Simulation summary

PET-OMAD-S (machine-learned potential) run on GeMoSi (I4mm) finished: average volume per atom = 14.0 Å³/atom
PET-OMat-S (machine-learned potential) run on P₂W (P-6m2) finished: average volume per atom = 16.8 Å³/atom [experimental value: P2W (Cmc21): volume 14.64 Å³/atom (diffraction)]
MACE-MPA-0 (machine-learned potential) run on B2 CeTe finished: average volume per atom = 28.9 Å³/atom [experimental value: CeTe (Fm-3m): volume 31.95 Å³/atom (diffraction)]
PBE run on β-tin-type InSb finished: average volume per atom = 28.3 Å³/atom [experimental value: InSb (F-43m): volume 33.98 Å³/atom (diffraction)]
PBE run on CdZnTe2 (R3m) finished: average volume per atom = 32.5 Å³/atom
PBEsol run on Co₂Sc₂SiSn (Fmm2) finished: average volume per atom = 15.7 Å³/atom
PBE run on Au₂S₃ (Fdd2) finished: average volume per atom = 21.8 Å³/atom
PET-OMat-S (machine-learned potential) run on PdSn4 (Ccce) finished: average volume per atom = 24.9 Å³/atom [experimental value: volume 23.55 Å³/atom (diffraction)]
SevenNet-0+D3(BJ) (machine-learned potential) run on AsNbO₅ (Pnma) finished: average volume per atom = 16.3 Å³/atom
MACE-MPA-0 (machine-learned potential) run on zinc-blende GeSn finished: average volume per atom = 28.5 Å³/atom
PET-OMat-S+D3(BJ) (machine-learned potential) run on O₂Ti(B) (C2/m) finished: average volume per atom = 12.0 Å³/atom [experimental value: TiO2 (P42/mnm): volume 10.41 Å³/atom (diffraction)]
r2SCAN run on HfNi2Si2 (I4/mmm) finished: average volume per atom = 13.3 Å³/atom
PBEsol run on Be₄SeTe₃ (P-43m) finished: average volume per atom = 20.7 Å³/atom
LDA run on ZnCdSe2O6 (P21/c) finished: average volume per atom = 11.7 Å³/atom
LDA run on HfSe₄Zr (P2₁/m) finished: average volume per atom = 23.6 Å³/atom
LDA run on As₅GaIn₅P (Pm) finished: average volume per atom = 26.1 Å³/atom